First-principles data

crystal & space group & system & theory & calculated bandgap energy [eV] & expt. \\
\hline
(10-11) RhRu2 surface & P-3m1, trigonal & 11.0 Å thick & DFT (PBEsol) & 0.00 & - \\
(11-20) ZnSnN2 surface & P-6m2, hexagonal & 7.3 Å thick & DFT (PBE) & 0.00 & - \\
GeSc2Se2Te2 & Imm2 & (100) surface, 8.4 Å film & DFT (PBE) & 0.49 & - \\
ZrTiO4 & P2/c & (001) surface, 10.2 Å film & HSE06 hybrid DFT & 3.88 & bulk ZrTiO4 (alloy, Pbcn): band gap = 3.65 eV (diffuse reflectance at room temperature) \\
(11-20) Ge3Si surface & R3m, rhombohedral & 9.8 Å thick hydrogen-passivated film & PBE+D3 & 1.11 & - \\
zinc-blende CdSe & F-43m & (110) surface, 8.6 Å film & HSE06 hybrid DFT & 2.32 & bulk CdSe (sphalerite, F-43m): band gap = 1.7 eV (300 K, direct) \\
GaP & C2/m & - & HSE06@PBE & 1.39 & GaP (F-43m): band gap = 2.24 eV (p-type) \\
(100) SnSiO4 surface & Pmn21, orthorhombic & 4.4 Å thick & HSE06@PBE & 1.39 & - \\
α-cristobalite-like CO2 & - & - & PBE+D4 & 6.60 & - \\
(110) rocksalt SrS surface & Fm-3m, cubic & 16.9 Å thick & DFT (PBE) & 2.15 & bulk SrS (Fm-3m): band gap = 4.32 eV (an indirect gap, at an unstated temperature) \\
BaGa2As2 & P21/c & (010) surface, 20.2 Å film & HSE06@PBE & 1.12 & - \\
SnSSe & P3m1, trigonal & nanosheet, 4L & PBE+D3(BJ) & 0.65 & SnSSe (alloy, P-3m1): band gap = 1.59 eV (nanostructure, diffuse reflectance) \\
(001) TiAl4 surface & Immm, orthorhombic & 21.1 Å thick & DFT (PBE) & 0.00 & - \\
Al3GaAs3Sb & Pm, monoclinic & - & DFT-LDA & 0.69 & - \\
Pt5NiGe3Si & Amm2, orthorhombic & - & DFT (PBE) & 0.00 & - \\
Mg2H2O3 & P-3m1 & sheet, 1 layer & HSE06@PBE & 4.25 & - \\
HfGeO4 & I41/a, tetragonal & - & DFT-LDA & 3.88 & - \\
IrCoSi2 & P21 & - & AM05 & 0.00 & - \\
LaB6 & Pm-3m, cubic & - & r2SCAN+rVV10 & 0.00 & - \\
GeSc2SeTe3 & Imm2, orthorhombic & - & HSE06 hybrid DFT & 0.95 & - \\
InGa4Sb5 & R3m, rhombohedral & - & RPBE & 0.00 & - \\
Al2PSb & R3m, rhombohedral & - & HSE06 hybrid DFT & 1.11 & - \\
AlInGaTe2S2 & Pm, monoclinic & - & HSE06 hybrid DFT & 0.00 & - \\
Li4Cl3Br & R-3m & (11-20) surface, 7.4 Å film & DFT (PBE) & 4.75 & - \\